Computed values

CaSrP in P2/m
functional: vdW-DF2
atomic volume: 39.4 A^3/atom

Zn3HgCd2S6 in P3m1, +2% biaxial strain parallel to (10-10)
functional: PET-MAD-S 1.6+D3(BJ) (machine-learned potential)
atomic volume: 22.5 A^3/atom

W2Ti in Cmcm
functional: MACE-MPA-0 (machine-learned potential)
atomic volume: 16.1 A^3/atom

Zn6MgO7 in Imm2
functional: DFT (LDA)
atomic volume: 11.5 A^3/atom

TaBa2O4 in I4/mmm, at 2 GPa
functional: DFT-HSE06
atomic volume: 15.7 A^3/atom

scheelite-type VYO4 in I4_1/a, +1% axial strain in the [001] direction
functional: DFT-r2SCAN
atomic volume: 11.9 A^3/atom
expt.: unstrained VYO4 (I41/amd): volume 13.28 Å³/atom (diffraction)

Si5C in Imm2, at 6 GPa
functional: Tersoff (force field)
remark: doubtful: it relaxed to a cell whose proportions differ from the given one's by over 8%
atomic volume: 15.2 A^3/atom

ordered Ga0.75Al0.25Sb in Amm2, +2.4% axial strain in the [001] direction
functional: DFT-r2SCAN
atomic volume: 29.3 A^3/atom

CuNiRhSi in F-43m
functional: AM05
atomic volume: 11.6 A^3/atom

GaVO2 in R-3m
functional: DFT-r2SCAN
remark: doubtful: the cells may be in different spin or electronic states, so their differences needn't come from the stated change
atomic volume: 10.9 A^3/atom

YCd2PO6 in R-3
functional: DFT (LDA)
atomic volume: 10.9 A^3/atom

ordered Ba0.5Ca0.5HOAt in Cm
functional: DFT-HSE06
atomic volume: 25.9 A^3/atom

ZnNaAsO4 in I-4
functional: DFT-r2SCAN
atomic volume: 14.2 A^3/atom

CuAgSrSi2 in I-4m2
functional: r2SCAN+SOC
atomic volume: 18.8 A^3/atom

SbOF in R-3m
functional: DFT-r2SCAN
atomic volume: 15.5 A^3/atom
expt.: SbOF (Pnma): volume 16.62 Å³/atom (diffraction)

AlAu3Pd4 in I4/mmm
functional: DFT-r2SCAN
atomic volume: 15.7 A^3/atom

InN in F-43m
functional: DFT (LDA)
atomic volume: 15.0 A^3/atom
expt.: InN (P63mc): volume 15.39 Å³/atom (diffraction)

Al2Ga3N4P in R3m, +0.5% biaxial strain parallel to (10-10)
functional: HSE12
atomic volume: 12.5 A^3/atom

anatase-type SnO2
functional: DFT-r2SCAN
atomic volume: 13.7 A^3/atom
expt.: SnO2 (P42/mnm): volume 11.91 Å³/atom (diffraction)

MgGeP2O8 in C2/m, +2% uniaxial strain along [001]
functional: DFT-r2SCAN
atomic volume: 10.6 A^3/atom

Au3PdHf2 in P4mm
functional: DFT-PBEsol
atomic volume: 17.6 A^3/atom

MoTi3 in Cmcm
functional: DFT-PBEsol
atomic volume: 15.9 A^3/atom

Cd2SrS3 in Immm
functional: SOGGA11
atomic volume: 22.8 A^3/atom

NiNbTi2 in Cmmm
functional: vdW-DF3-opt1
atomic volume: 14.9 A^3/atom